First-principles data

- monoclinic ordered Hf₀.₁₂₅Zr₀.₇₅Ti₀.₁₂₅N (P2/m), under uniaxial strain of -1.5% in the [010] direction: SevenNet-l3i5 (machine-learned potential) strain energy 2.515 meV/atom, axial stress under uniaxial loading (tensile positive) -4.539 GPa
- orthorhombic La₃MnPbO₈ (Cmcm): PBE+U magnetization M 0.15 μ_B/atom
- orthorhombic ordered K₀.₆Na₀.₄Cl (Immm), under uniaxial strain of +0.5% in the [010] direction: PBEsol theoretical energy band gap 4.96 eV
- ferroelectric LiTaO3 (R3c), +1.5% uniaxial strain along [11-20]: PET-MAD-S 1.6+D3(BJ) (machine-learned potential) strain energy 1.450 meV/atom, axial stress under uniaxial loading (tensile positive) 3.021 GPa
- tetragonal SrHfBi₂Sb₄ (P4/mmm), biaxially strained by +1% in the (001) plane: PBEsol ⟨σ_∥⟩ (tension positive) 0.206 GPa
- Na (Im-3m): PBEsol mass density 1.051 g/cc, average distance from each atom to its closest neighbor 3.614 Å, cell length a 4.173 Å, mean bond length between the Na site and its 8 nearest neighbours 3.614 Å [observed: density 970 kg/m³ (at STP), a = 4.3 Å (298 K)]
- GeSi5C6 (P3m1): PBE theoretical energy band gap 1.70 eV
- trigonal CaMg₂Bi₂ (P3̄m1), biaxially strained by +1% in the (0001) plane: PBE+D3(BJ) harmonic average of the effective mass of holes over crystal directions 0.096 mₑ, strain energy 1.591 meV/atom, ⟨σ_∥⟩ (tension positive) 0.847 GPa [observed: unstrained CaMg2Bi2 (P-3m1): hole mass 0.46 m_e (single crystal, density-of-states mass from room-temperature Seebeck and Hall data)]
- tetragonal Co₃Pt₂Cu₃ (P4̄m2), under uniaxial strain of +0.75% in the [001] direction: PBEsol ⟨ε_⊥⟩ -0.300 %
- trigonal Zr₃Si₅C₄Ge₄ (P3m1), under an applied pressure of 5 GPa: PBEsol density of states within about 0.4 eV of the Fermi energy 0.266 states/eV per atom
- NbMn₂ Laves phase, non-spin-polarized: PBEsol (remark: doubtful: it includes the strain energy of another functional's geometry) total energy relative to the ferromagnetically initialized calculation -1.13 meV per Mn atom
- monoclinic ordered W₀.₂Mo₀.₈S₂ (Cm): GFN1-xTB (tight binding) (remark: doubtful) average electron effective mass 0.80 mₑ
- monoclinic HfZr₆RuN₈ (P2/m): PBE density of states within about 0.4 eV of the Fermi energy 0.329 states/eV per atom
- PtCu2Al (Cmmm): vdW-DF-cx density of states within about 0.2 eV of the Fermi energy 0.373 states/eV per atom, average Fermi velocity 6.646 10⁵ m/s
- V2S5 (Cmmm), at 0.5 GPa: PBE (remark: doubtful) density of states within about 0.2 eV of the Fermi energy 0.515 states/eV per atom, spin polarization P close to the Fermi level 15.52 %
- cubic CoCdCr₄O₈ (F4̄3m): PBEsol (remark: not the ground state) maximum local spin moment 2.859 Bohr magnetons
- monoclinic Sc₄InAlN₆ (C2/m), under uniaxial strain of +1% in the [001] direction: PBE0 theoretical energy band gap 2.72 eV
- trigonal Ag₂BaMgP₂O₈ (P3̄m1): PBEsol average electron effective mass 0.42 mₑ
- orthorhombic CrNbTe₄ (Cmmm): PBEsol (remark: doubtful) c-axis lattice parameter 3.771 Å
- monoclinic Mg₅ZnO₆ (C2/m): PBEsol enthalpy of formation -2.59 eV/atom
- rhombohedral ordered Mg₀.₄Cd₀.₂Zn₀.₄O (R3m): SevenNet-0+D3(BJ) (machine-learned potential) incompressibility 119 GPa
- B2 CoFe (Pm-3m), +3% uniaxial strain along [111], other dimensions held: WC theoretical energy band gap 0.00 eV [observed: unstrained CoFe (phase not stated): band gap 0 eV (metallic, no gap)]
- Mn6InSn (P-6m2): LDA (remark: not the ground state; doubtful: it includes the strain energy of another functional's geometry) enthalpy of formation 0.33 eV/atom
- tetragonal ordered In₀.₂Ga₀.₄Al₀.₄As (I4̄m2), biaxially strained by +1% in the (001) plane: revPBE average electron effective mass 0.03 mₑ
- tetragonal Pb₃SnS₄ (P4/mmm), biaxially strained by +0.8% in the (110) plane: PBEsol strain energy 1.580 meV/atom, ⟨σ_∥⟩ (tension positive) 1.226 GPa
- monoclinic Ta₂Nb₂AsBi₃ (C2), biaxially strained by +2% in the (001) plane: LDA (remark: doubtful) strain energy 15.09 meV/atom
- monoclinic Si₃C₂ (Cm), under uniaxial strain of +1.6% in the [010] direction: MEAM (force field) (remark: doubtful: it relaxed to a cell whose proportions differ from the given one's by over 8%) mean atomic volume 12.2 A^3/atom
- rhombohedral LaRh₃ (R3̄m), +2% [112̄0] uniaxial strain, lateral dimensions fixed: PBEsol average distance from each atom to its closest neighbor 2.730 Å, shortest Rh–neighbor distance in the first coordination shell 2.594 Å, longest center-to-vertex distance in the Rh coordination polyhedron 2.740 Å
- tetragonal InLiO (P4/mmm), biaxially strained by -0.8% in the (110) plane: LDA cell length a 2.932 Å, c-axis lattice parameter 4.388 Å, mass density 6.066 g/cc, average distance from each atom to its closest neighbor 2.102 Å, shortest Li–neighbor distance in the first coordination shell 2.056 Å, longest center-to-vertex distance in the Li coordination polyhedron 2.090 Å
- Sn2CGe (P63mc), -1% biaxial strain in the (0001) plane: PBEsol strain along the (0001) plane normal 0.553 %
- cubic perovskite KMgF3 (Pm-3m): LDA average electron effective mass 0.51 mₑ
- tetragonal CdSnO₂ (P4mm): HSE06@PBE theoretical minimum direct band gap 1.507 eV